{"formula": "rhombohedral Ba9Ag2Se8", "sg": "#166", "case": "treated as non-magnetic", "xc": "GGA-PBE", "theoretical band gap [eV]": 0.00}
{"formula": "orthorhombic SnAu2BaS4", "sg": "#20", "xc": "HSEsol", "theoretical band gap [eV]": 1.51}
{"formula": "rhombohedral ThCaN2", "sg": "#166", "xc": "HSE06+D3", "theoretical band gap [eV]": 2.12}
{"formula": "ErRhPb", "sg": "P-62m", "xc": "GGA-PBE", "remark": "4f levels left out", "theoretical band gap [eV]": 0.00}
{"formula": "orthorhombic perovskite NbKO3", "xc": "GGA-PBE", "theoretical band gap [eV]": 2.24}
{"formula": "orthorhombic NiKO2", "sg": "#19", "xc": "r²SCAN+U", "theoretical band gap [eV]": 1.84}
{"formula": "Li2MgHfO4", "sg": "I-4m2", "xc": "HSE", "theoretical band gap [eV]": 5.25}
{"formula": "LiCuZr2S4", "sg": "C2/m", "xc": "r²SCAN", "theoretical band gap [eV]": 0.00}
{"formula": "zavaritskite (BiOF)", "sg": "P4/nmm", "lab value": "band gap 3.93 eV (powder, diffuse reflectance)", "xc": "HSE", "theoretical band gap [eV]": 4.46}
{"formula": "tetragonal TiCaN2", "sg": "#129", "xc": "HSE", "theoretical band gap [eV]": 1.98}
{"formula": "monoclinic Sr2PCl", "sg": "#12", "xc": "r²SCAN", "theoretical band gap [eV]": 1.66}
{"formula": "orthorhombic SmSCl", "sg": "#59", "xc": "GGA-PBE", "remark": "4f levels left out", "theoretical band gap [eV]": 2.84}